Computed values

Li2FeScO4 in Imma | r²SCAN+U | formation energy from the elements -2.59 eV/atom
gamma-TiCu in P4/nmm | DFT-PBE | formation energy from the elements -0.15 eV/atom [experimental value: formation enthalpy -22.2 kJ/mol (powder, calorimetry)]
SrBiF6 in Cmme | DFT-r2SCAN | formation energy from the elements -2.96 eV/atom
Zn$_2$AsI in I$\bar{4}$2d | r²SCAN+rVV10 | formation energy from the elements -0.38 eV/atom
Nb2W7S in P4/nmm | r²SCAN+rVV10 | formation energy from the elements -0.21 eV/atom
TaCo2 in Fd-3m, no spin | DFT-r2SCAN | formation energy from the elements -0.04 eV/atom
LiHB2O4 in P1 | r²SCANh | formation energy from the elements -2.27 eV/atom
MgBe$_2$H$_6$ in C2 | DFT-r2SCAN | formation energy from the elements -0.13 eV/atom
Y$_4$Ni$_4$Si$_7$ in Cmcm | DFT-r2SCAN | formation energy from the elements -0.85 eV/atom
LiBaBi in P$\bar{6}$2m | DFT-r2SCAN | formation energy from the elements -0.98 eV/atom
NaInSnSe4 in I-4 | r²SCAN+rVV10 | formation energy from the elements -0.72 eV/atom
Tl$_2$HgF$_6$ in F$\bar{4}$3m | DFT-r2SCAN | formation energy from the elements -1.82 eV/atom
NiMnF$_4$ in C2/m | r²SCAN+U | formation energy from the elements -2.51 eV/atom
Mn$_3$Al in Fm$\bar{3}$m | DFT-r2SCAN | formation energy from the elements -0.16 eV/atom
Zr3Ta2BeSi3 in P63/mcm, no spin | DFT-r2SCAN | formation energy from the elements -0.69 eV/atom
LiMnFeO$_4$ in Cc | r²SCAN+U | formation energy from the elements -1.90 eV/atom
Cs$_2$GeSe$_4$ in C2/m | DFT-r2SCAN | formation energy from the elements -0.94 eV/atom
ScTiCu$_3$Al in R3m, no spin | DFT-r2SCAN | formation energy from the elements -0.25 eV/atom
BaPtTeO$_6$ in P312 | DFT-r2SCAN | formation energy from the elements -1.56 eV/atom
CeIrGa in P$\bar{6}$2m | DFT-r2SCAN | formation energy from the elements -0.90 eV/atom
ordered Mg$_{0.75}$Cd$_{0.25}$S in Pm$\bar{3}$m | HSEsol | formation energy from the elements -1.37 eV/atom
Na$_5$Li$_6$Bi$_4$ in P$\bar{4}$3m | DFT-r2SCAN | formation energy from the elements -0.53 eV/atom
Nb6IrAs in Pm-3 | DFT-r2SCAN | formation energy from the elements -0.40 eV/atom
C15 CaRh$_2$ | DFT-r2SCAN | formation energy from the elements -0.44 eV/atom